DFT results

compound & symmetry & system & method & calculated smallest direct gap [eV] & experimental value \\
\hline
rock salt AgBr & Fm-3m & (001) surface plane, 14.6 Å thick & HSE06@PBE & 3.479 & bulk AgBr (phase not stated): smallest direct gap 4.44 eV (4.2 K, exciton peak plus binding energy, optical absorption) \\
orthorhombic ordered GaP$_{0.5}$As$_{0.5}$ & Pmn2$_{1}$ & (100) surface plane, 4.0 Å thick & HSE06@PBE & 2.620 & GaP0.5As0.5 (alloy, F-43m): smallest direct gap 2.04 eV (polycrystal, 1e+17 carriers per cm³, 300 K, electroreflectance) \\
rhombohedral C3 Si1 & R3m & (11-20) surface plane, 4.3 Å thick & DFT-PBE & 0.506 & - \\
zinc-blende InP & F-43m & (110) surface, 8.4 Å film & PBE0@PBE & 2.502 & bulk InP (F-43m): band gap 1.35 eV (300 K) \\
PbSO3 & P21/m & (010) surface, 8.0 Å film & DFT-PBEsol & 2.591 & - \\
CuPt-ordered Ga$_{0.5}$Al$_{0.5}$As & - & (11-20) surface plane, 8.1 Å thick & PBE+D3(BJ) & 1.388 & - \\
trigonal Ge5 Sn1 & P3m1 & (11-20) surface plane, H-terminated 6.3 Å slab & PBE+D3 & 1.303 & - \\
Al2NP & P3m1 & (11-20) surface, 5.2 Å film & HSEsol & 2.422 & - \\
cubic Hg1 Te1 & F-43m & (110) surface plane, 4.7 Å thick & hybrid DFT (HSE06) & 1.920 & bulk Hg1 Te1 (F-43m): band gap 0 eV (a semimetal, at an unstated temperature) \\
monoclinic Mo1 S1 Se1 & Cm & isolated sheet, 1L & r2SCAN+rVV10 & 1.650 & - \\
CdI2-type SnSe$_{2}$ & - & isolated sheet, thickness of 5 layers & RPBE+D3 & 0.917 & bulk SnSe2 (CdI2 type (C6), P-3m1): smallest direct gap 1.62 eV (direct transition, optical absorption) \\
CdBiS2Cl & Pnma & - & HSE06@PBE & 2.892 & - \\
hexagonal LaCl$_{3}$ & P6$_{3}$/m & (0001) surface plane, 6.6 Å thick & HSE06@PBE & 6.458 & bulk LaCl3 (P63/m): band gap 7.0 eV \\
3C-GaP & - & (110) surface plane, 11.5 Å thick & GLLB-SC & 2.560 & bulk GaP (F-43m): smallest direct gap 2.78 eV (298 K, at zone centre) \\
trigonal Cu1 Lu1 S2 & P3m1 & (11-20) surface plane, 7.6 Å thick & HSEsol & 2.856 & - \\
O2 Si1 & - & (100) slab, roughly 8 angstroms thick & HSEsol & 6.444 & - \\
NaNO2 & Imm2 & (100) surface, 7.1 Å film & HSE06@PBE & 4.590 & bulk NaNO2 (Imm2): optical gap 3.14 eV (293.15 K, optical absorption edge) \\
hexagonal Mo1 Se1 Te1 & P6$_{3}$mc & isolated sheet, 1L & HSEsol & 1.860 & - \\
h-MgO & P63/mmc & (10-10) surface, 12.1 Å film & HSE06@PBE & 4.663 & bulk MgO (rocksalt, Fm-3m): band gap 7.67 eV (direct) \\
orthorhombic ordered Si$_{0.5}$Ge$_{0.5}$ & Pmma & (100) surface plane, H-terminated 7.9 Å slab & HSEsol & 1.847 & - \\
wurtzite ZnS & P6$_{3}$mc & - & DFT-PBE & 2.278 & band gap 3.91 eV (2H, 2 K, gap at Gamma) \\
monoclinic ordered Hf$_{0.5}$Zr$_{0.5}$S$_{2}$ & C2/m & isolated sheet, 1L & HSE06@PBE & 2.230 & - \\
tetragonal ordered Sc$_{0.8}$Al$_{0.2}$N & I4/mmm & (110) surface plane, 6.7 Å thick & DFT (LDA) & 0.422 & - \\
ilmenite MgSnO$_{3}$ & - & - & r2SCAN+D3(BJ) & 3.831 & - \\